First-principles data

compound & symmetry & case & method & remark & result & experimental value \\
\hline
matlockite-type BaFCl & P4/nmm & +1% uniaxial strain along [110], other dimensions held & PBE & - & electron effective mass 0.58 m_0 & - \\
PbS & #63 & - & SevenNet-l3i5 (machine-learned potential) & doubtful: it includes the strain energy of another functional's geometry & E_f -0.50 eV per atom & PbS (galena, Fm-3m): formation enthalpy -98.3 kJ/mol (298.15 K) \\
ordered Al0.5In0.5GaO3 & #8 & - & PBE & doubtful: it includes the strain energy of another functional's geometry & E_f -1.91 eV per atom & - \\
WS2 & P63/mmc & - & GW (G0W0@PBE) & - & calculated band gap 1.27 eV & band gap 1.4 eV (bulk, indirect) \\
TiO2(B) & #12 & -1.2% (010) biaxial strain & PBEsol & doubtful & hole eff. mass (directional harmonic avg.) 3.572 m_0 & unstrained TiO2 (anatase, I41/amd): hole mass 0.8 m_e (298 K) \\
InBPAs & #6 & - & MACE-MPA-0 (machine-learned potential) & without LO-TO splitting & highest-frequency Γ mode without LO–TO splitting 438 cm⁻¹ & - \\
SnGe2O6 & #5 & - & PBEsol & - & maximum first-shell bond length around oxygen 1.950 Å & - \\
RbSn2PCl6 & #123 & -2.4% (100) biaxial strain & PBE+D3(BJ) & - & DOS within ~0.2 eV of EF 1.399 states/eV per atom & - \\
PdCoSi4 & #166 & under 16 GPa & LAK & doubtful: it relaxed to a cell whose proportions differ from the given one's by over 8% & DOS within ~0.4 eV of EF 0.207 states/eV per atom & - \\
MnBr2 & - & sheet, +1.5% biaxial strain in its plane & r2SCAN0 & - & ionization energy 8.15 eV & - \\
Cu3Ge & #187 & +0.75% (0001) biaxial strain & PBEsol & - & cell volume per atom 13.0 Å^3/atom & - \\
ordered GeSe0.5Te0.5 & - & atomically thin sheet, ε_biax = +1.5% in plane & HSE06@PBE & - & calculated band gap 1.08 eV & - \\
alpha-SnO & - & +1% (001) biaxial strain & LDA & - & DOS within ~0.2 eV of EF 0.037 states/eV per atom; strain energy 1.783 meV atom⁻¹; average in-plane stress (tensile positive) 1.841 GPa & - \\
vacancy-ordered double perovskite Cs2PtCl6 & - & - & HSE06@PBE & - & calculated band gap 3.41 eV & optical gap 2.16 eV (powder) \\
CaPb2PSb & #156 & - & PET-MAD-S 1.6 (machine-learned potential) & - & compression modulus 28 GPa & - \\
In2Al4AsPSb4 & #156 & - & r²SCAN & - & calculated band gap 0.00 eV & - \\